formula	symmetry	case	expt.	theory	volume [Å³ per atom]
intermetallic Cu8InSn2	C2/m	-	-	HSE03	15
intermetallic NiCu9	Cm	under uniaxial strain of -1% in the [001] direction	-	DFT-PBEsol	11
Zn2Sn4S3Se3	C2/m	under 6 GPa pressure	-	DFT-PBEsol	21
intermetallic Zr4RhMn	I422	-	-	DFT-PBEsol	19
PtTa2SiGe	I4/m	-	-	DFT-HSE06	15
AlGa4NP4	R3m	-4.5% biaxial strain in the (0001) plane	-	DFT-HSE06	17
intermetallic HfPd2In	P4/mmm	biaxially strained by +0.8% in the (001) plane	-	r2SCAN+SOC	18
Sr2Ge3Se8	C2/m	-	-	PET-OMAD-S (machine-learned potential)	26
intermetallic Ca2Pt2GaSn3	Cm	-	-	PET-OMAD-S (machine-learned potential)	21
intermetallic Ta7V	R-3m	-	-	MS-B86bl	17
La2Sb2O4I3Br	I4mm	-	-	MACE-MPA-0+D3(BJ) (machine-learned potential)	24
aluminum zirconium carbide (Al4Zr2C5)	R-3m	biaxially strained by +0.75% in the (10-10) plane	unstrained Al4Zr2C5 (R3m): volume = 11.86 Å³/atom (diffraction)	MACE-MPA-0 (machine-learned potential)	12